Formula  Space group  System  lab value  Method  Average volume per atom [Å³/atom]
cubic Laves phase LaIr<sub>2</sub>  -  biaxial ε<sub>∥</sub> = -1.5%, (001) plane  unstrained LaIr2 (Fd-3m): volume = 18.92 Å³/atom (diffraction)  DFT-PBE  19.0
TiWO5  Amm2  +0.8% uniaxial strain along [010]  -  MACE-MPA-0 (machine-learned potential)  13.6
trigonal HfSeTe  P3m1, #156  -  -  rev-vdW-DF2  27.9
hexagonal Ru<sub>3</sub>Co  P-6m2, #187  -  -  PET-OMat-S (machine-learned potential)  13.1
cubic CsMnF3  Pm-3m  -  -  DFT-PBEsol  15.7
cubic Mo<sub>4</sub>GaSe<sub>8</sub>  -  biaxial ε<sub>∥</sub> = -2.4%, (110) plane  unstrained Mo4GaSe8 (F-43m): volume = 20.26 Å³/atom (diffraction)  DFT-PBEsol  19.4
Pb2ZrTiO6  Pmm2  -0.75% biaxial strain in the (001) plane  -  DFT-PBE  14.5
CdZnO2  P3m1  -  -  DFT-PBEsol  13.9
tetragonal HfWN<sub>2</sub>  P4/mmm, #123  -  -  AM05  10.5
rhombohedral Zr<sub>3</sub>VC<sub>2</sub>N<sub>2</sub>  R3m, #160  -  -  PET-OMAD-S (machine-learned potential)  11.3
monoclinic IrTe<sub>2</sub>  C2/m, #12  -  IrTe2 (C2): volume = 23.77 Å³/atom (100 K, diffraction)  PW91  25.0
monoclinic La<sub>3</sub>Sc<sub>2</sub>N<sub>5</sub>  C2/m, #12  1.5 GPa  -  DFT-PBEsol  15.1